First-principles data

In experiments on Cr2N (P-31m), the volume is 9.97 Å³/atom (diffraction). At the HSE06 level, dichromium nitride (Cr2N) (P4_2/mnm) shows a V/N of 9.4 Å^3/atom.
When GaAs (F-43m) is measured, the volume is 22.59 Å³/atom (diffraction). According to GFN1-xTB (tight binding), gallium arsenide (GaAs) (Cmcm) (remark: doubtful) has a V/N of 20.5 Å^3/atom.
At the r²SCAN level, In3Al3P5Sb (P3m1) (-3% biaxial strain in the (10-10) plane) shows a V/N of 23.4 Å^3/atom.
At the PET-MAD-S 1.6 (machine-learned potential) level, Ag3AuIn8 (Ibam) shows a V/N of 22.5 Å^3/atom.